Calculated properties

Task: estimate the HSE06 result for a random alloy of GdxY1−xVO4 (x = 0.125) (I41/amd).
Answer: calculated band gap 4.5 eV

Q: What does HSE06 give for a random alloy of W(S1−xOx)2 (x = 0.064) (R3m)?
A: The calculated band gap is 1.7 eV.

Task: estimate the HSE06 result for a random alloy of LuVxP1−xO4 (x = 0.75) (I41/amd).
Answer: calculated band gap 4.6 eV

Task: estimate the HSE06 result for a random alloy of CuAlxRh1−xO2 (x = 0.233) (R-3m).
Answer: calculated band gap 2.5 eV

Task: estimate the HSE06 result for a random alloy of Zr0.9Hf0.1O2 (P21/c).
Answer: calculated band gap 5.2 eV

Task: estimate the r2SCAN result for monoclinic Ru3Sr2O8 (C2/m).
Answer: calculated band gap 0.5 eV

Q: What does HSE06 give for a random alloy of CaV0.875Zr0.125O3 (Pnma)?
A: The calculated band gap is 1.9 eV.

Task: estimate the r2SCAN result for monoclinic ZrY5N6 (C2/m).
Answer: calculated band gap 0.0 eV

Q: What does HSE06 give for a random alloy of (CuxIn1−x)2O (x = 0.95) (Pn-3m) (remark: The cell didn't keep the structure that is given, since its atoms moved up to 1.3 Å from their sites, so its values are those of a distorted form)?
A: The calculated band gap is 1.4 eV.

Q: What does HSE06 give for a random alloy of CuAl(Te1−xSex)2 (x = 0.625) (I-42d)?
A: The calculated band gap is 2.0 eV.

Task: estimate the HSE06 result for a random alloy of InTaxNb1−xO4 (x = 0.25) (P2/c).
Answer: calculated band gap 4.9 eV

Task: estimate the HSE06 result for a random alloy of Cu2MgSiSe2S2 (Pmn21).
Answer: calculated band gap 2.5 eV

Q: What does r²SCAN+rVV10 give for orthorhombic copper(II) metasilicate (Pmma)?
A: The calculated band gap is 1.8 eV.
Experiment gives CuSiO3 (dehydrated dioptase, R-3) a band gap of 3.52 eV (powder, 300 K, UV-VIS reflectance).

Q: What does HSE06 give for a random alloy of ZnO1−xTex (x = 0.021) (P63mc)?
A: The calculated band gap is 1.8 eV.

Q: What does HSE06 give for a random alloy of Mg2Ge0.943C0.057 (Fm-3m)?
A: The calculated band gap is 0.5 eV.

Task: estimate the HSE06 result for a random alloy of ZrxNi1−xO2 (x = 0.938) (P21/c).
Answer: calculated band gap 2.5 eV

Task: estimate the HSE06 result for a randomly mixed alloy of CuBSe0.75S1.25 (I-42d).
Answer: calculated band gap 2.5 eV

Q: What does r2SCAN give for Ti2Mo2C3 (C2/m)?
A: The calculated band gap is 0.0 eV.

Task: estimate the r2SCAN result for monoclinic NbMnCa2O6 (P21/c).
Answer: calculated band gap 0.0 eV

Task: estimate the HSE06 result for a random alloy of PbSe1−xSx (x = 0.111) (Fm-3m).
Answer: calculated band gap 0.7 eV

Q: What does HSE06 give for a random alloy of ScNbxTa1−xO4 (x = 0.1) (P2/c)?
A: The calculated band gap is 5.5 eV.

Task: estimate the HSE06 result for a random alloy of La2MgRh0.75Ti0.25O6 (P21/c).
Answer: calculated band gap 1.6 eV

Q: What does r2SCAN give for Li4InAsO6 (C2)?
A: The calculated band gap is 3.8 eV.

Task: estimate the HSE06 result for a random alloy of CuAlxSc1−xO2 (x = 0.5) (R-3m).
Answer: calculated band gap 3.5 eV

Task: estimate the HSE06 result for a random alloy of AlxIr1−xF3 (x = 0.75) (R-3c).
Answer: calculated band gap 4.3 eV

Q: What does HSE06 give for a random alloy of Sc0.75Y0.25AlO3 (Pnma)?
A: The calculated band gap is 6.6 eV.

Q: What does HSE06 give for a random alloy of Gd2Si0.625Ge0.375O5 (P21/c)?
A: The calculated band gap is 6.1 eV.

Task: estimate the HSE06 result for a random alloy of ZnO1−xSx (x = 0.077) (F-43m).
Answer: calculated band gap 2.0 eV

Task: estimate the HSE06 result for a random alloy of MgxCu1−xO (x = 0.875) (Fm-3m).
Answer: calculated band gap 3.4 eV

Task: estimate the HSE06 result for a random alloy of Gd2Si0.75Ge0.25O5 (P21/c).
Answer: calculated band gap 6.2 eV

Task: estimate the HSE06 result for a random alloy of SrHf0.125Sn0.875O3 (I4/mcm) (remark: The cell didn't keep the structure that is given, since the atoms of one kind of site moved 0.32 Å together, so its values are those of a distorted form).
Answer: calculated band gap 3.9 eV

Q: What does HSE06 give for a random alloy of Cu2Cd0.625Zn0.375GeS4 (Pmn21)?
A: The calculated band gap is 1.7 eV.